Calculated properties

When CH8N3O3P (P21) is measured, the volume is 9.54 Å³/atom (293 K, diffraction). Within r²SCAN+rVV10, CH8N3O3P in P21 is found to have a volume per atom of 9 Å3/atom.
CmSI in R-3m was studied in r²SCAN+rVV10, where its dNN(Cm–S) equals 2.73 angstrom and its dNN(Cm–I) equals 3.30 angstrom.
Within r²SCAN+rVV10, CsTe4 in P21/c is found to have a single-crystal elastic constant C11 of 25.4 GPa, a single-crystal elastic constant C12 of 9.6 GPa, a single-crystal elastic constant C13 of 15.6 GPa, a single-crystal elastic constant C22 of 42.0 GPa, a single-crystal elastic constant C23 of 10.8 GPa and a single-crystal elastic constant C33 of 22.5 GPa.
Ba3Sr2Au4Zn2 in P-3m1 was studied in r²SCAN+rVV10, where its Ba 5p electron count per atom (filled states) equals 6.0, its band center ε_5p − EF of occupied Ba states equals -13.98 eV, its Au 5d electron count per atom (filled states) equals 9.8, its band center ε_5d − EF of occupied Au states equals -4.78 eV, its Zn 3d electron count per atom (filled states) equals 10 and its band center ε_3d − EF of occupied Zn states equals -7.55 eV.
Within DFT-r2SCAN, LaP6N12H4 in Aem2 is found to have a formation energy per atom of -0.6 eV/atom.
Within r²SCAN+U, FeTi5(PO4)6 in P1 is found to have a single-crystal elastic constant C45 of -7.8 GPa, a single-crystal elastic constant C46 of -3.9 GPa and a single-crystal elastic constant C56 of 7.8 GPa.
RbTc(PO4)2 in C2/m was studied in DFT-HSE06, where its calculated smallest direct gap equals 0.36 eV.
HfRuSn in Pnma was studied in DFT-r2SCAN, where its electric field gradient Vzz at Hf equals -16.7 ×10²¹ V/m², its EFG asymmetry parameter η at the Hf site equals 0.33, its size of the Hf NMR quadrupolar coupling CQ equals 1362 MHz, its highest nuclear quadrupole resonance frequency of hafnium equals 289 MHz, its electric field gradient Vzz at Ru equals -7.53 ×10²¹ V/m² and its EFG asymmetry parameter η at the Ru site equals 0.75.